DFT results

- β-GaSe in P63/mmc, Cd substituting for Ga, 1 in 16: PBE+D3(BJ) (remark: doubtful) substitution energy 1.04 eV
- cubic AlP: HSE06 hybrid DFT theoretical band gap 2.32 eV [lab value: band gap = 2.45 eV (zincblende, 298 K, indirect)]
- orthorhombic Co4Pd in Immm, (0 1 0) face, 3.5 Å film: DFT (PBE) surface energy 2.13 J/m²
- tetragonal ordered Ta0.75Nb0.25C in I4/mmm, neutral missing Ta atom (site 2 of 2), 32-atom cell, from the pure elements: PET-MAD-S 1.6 (machine-learned potential) defect formation energy 3.98 eV
- BaSrTi2O6 in Fm-3m: DFT (PBEsol) lattice constant a 7.876 Å, density 5.665 g/cm³, mean distance to the nearest neighbour 2.132 Å, mean distance from Ti to its 6 nearest neighbours 1.969 Å
- pyrite-type As2Pt: optB88-vdW (remark: doubtful: it includes the strain energy of another functional's geometry) energy of formation -0.47 eV per atom [lab value: formation enthalpy = -175.7 kJ/mol, or -0.6071 eV/atom (powder, 298 K, torsion effusion decomposition pressures)]
- Au4Ag in Immm, (001) surface, 7.4 Å film: r²SCAN+D3(BJ) work function 5.01 eV
- rhombohedral OSSr2 in R-3m, (11-20) face, 5.9 Å film: HSE06@PBE ionization potential 4.66 eV
- Mg2ZnO3 in P2/m, Au substituting for Zn, 1 in 8: AM05 (remark: doubtful: it includes the strain energy of another functional's geometry) substitution energy 4.94 eV
- monoclinic ordered Ba0.5Ca0.5Sb2 in Pm: DFT (PBEsol) density of states within about 0.4 eV of the Fermi level 0.291 states/eV per atom
- TiNbRu4Al2 in R-3m: DFT (PBEsol) (remark: doubtful) density of states within about 0.4 eV of the Fermi level 0.449 states/eV per atom
- tetragonal Mo3Re in P4/mmm, Ta replacing Mo (next to 8 Mo), 4.17% Ta: DFT (PBEsol) density of states within about 0.4 eV of the Fermi level 0.804 states/eV per atom
- monoclinic Ge5Pb in C2/m, (0 0 1) face, 9.8 Å film: DFT (PBE) surface energy 0.79 J/m²
- tetragonal CdMoO6Te in P-421m: r²SCAN+D3(BJ) volume 13.9 Å³ per atom [lab value: volume = 14.07 Å³/atom (293 K, diffraction)]
- monoclinic MoReS4 in Pm, 2D sheet, 1 layer: PET-OMat-S (machine-learned potential) (remark: doubtful: it includes the strain energy of another functional's geometry) energy of formation -0.63 eV per atom
- monoclinic GeN2OTi in Cm, C replacing N (4-fold site), 8.33% C: DFT (PBEsol) theoretical widest gap near the Fermi level 1.448 eV, theoretical gap between filled and empty levels 0.400 eV
- orthorhombic CoHfIrSi2 in Cmme, (1 1 0) face, 9.5 Å film: WC (remark: doubtful: it includes the strain energy of another functional's geometry) surface energy 2.22 J/m²
- Al4S2SeTe, neutral missing Te atom in a sheet, 32-atom cell: r2SCAN meta-GGA (remark: doubtful) electron affinity 4.11 eV
- chalcopyrite AgInS2 in I-42d, neutral In-on-Ag antisite, 32-atom cell: HSEsol theoretical widest gap near the Fermi level 0.688 eV, theoretical gap between filled and empty levels 0.156 eV, net spin moment of the cell 0.011 μB, largest spin moment on one atom 0.001 μB [lab value: undoped AgInS2 (chalcopyrite, I-42d): band gap = 1.9 eV (298 K, low-temperature form)]
- B2 AlFe, (1 1 0) face, 10.1 Å film: MS2 work function 4.60 eV
- η-AuSn4 in Ccce, (0 0 1) face, 6.6 Å film: DFT (PBE) (remark: doubtful) density of states within about 0.2 eV of the Fermi level 0.406 states/eV per atom
- rhombohedral BrINi in R3m: DFT-LDA largest spin moment on one atom 1.203 μB
- tetragonal AgAs2CoSr in P4/nmm, (1 0 0) face, 4.4 Å film: vdW-DF-C09 work function 3.04 eV
- α-La, (0001) face, 6.1 Å film: WC density of states within about 0.2 eV of the Fermi level 1.702 states/eV per atom